Simulation summary

## AgBeP (space group P4/nmm)
DFT-LDA results
remark: doubtful: it includes the strain energy of another functional's geometry
formation energy: 0.00 eV per atom

## LaYAl2O6 (space group Imm2)
MACE-MPA-0 (machine-learned potential) results
remark: without LO-TO splitting
highest zone-center phonon frequency: 725 cm⁻¹

## NbTaC2 (space group P4/mmm)
MACE-MPA-0 (machine-learned potential) results
lowest optical phonon at the zone centre (negative if imaginary): 139.9 cm⁻¹

## CuZnO2 (space group P3m1)
SevenNet-0 (machine-learned potential) results
shear modulus (Hill average): 24.56 GPa
Young's modulus (Hill average): 69.16 GPa
elastic constant C11: 167.3 GPa
elastic constant C12: 121.0 GPa
elastic constant C13: 97.26 GPa
elastic constant C33: 167.4 GPa

## Y4Se3 (space group R-3m)
DFT (PBEsol) results
formation energy: -1.58 eV per atom

## Mg2TiSiO6 (space group R3)
rigid-ion Morse (force field) results
shear modulus (Hill average): 79.06 GPa
Young's modulus (Hill average): 206.5 GPa
elastic constant C11: 347.4 GPa
elastic constant C12: 148.2 GPa
elastic constant C13: 80.41 GPa
elastic constant C33: 299.1 GPa

## Li2CoSnS4 (space group Fmm2)
MACE-MPA-0 (machine-learned potential) results
volume: 21.1 Å³ per atom
experiment: Li2CoSnS4 (Pc): volume 21.15 Å³/atom (296 K, diffraction)

## Sn2Ge6Se5Te3 (space group Pm)
rVV10 results
calculated band gap: 0.56 eV

## CoSbS2Te2 (space group P-6m2)
DFT (PBEsol) results
density of states within about 0.2 eV of the Fermi level: 0.562 states/eV per atom

## CsOs2O6 (space group Fd-3m)
DFT (PBEsol) results
density of states within about 0.4 eV of the Fermi level: 0.615 states/eV per atom

## CuTe (space group P63/mmc)
r2SCAN+D3(BJ) results
density of states within about 0.2 eV of the Fermi level: 0.461 states/eV per atom
mean Fermi velocity: 7.711 10⁵ m/s

## TiCoNiSi6 (space group P3m1), +2% uniaxial strain along [1-100], other dimensions held
DFT (PBE) results
remark: doubtful: the average over energy may be far from the value at the Fermi level itself, and can even change the other way
density of states within about 0.2 eV of the Fermi level: 0.263 states/eV per atom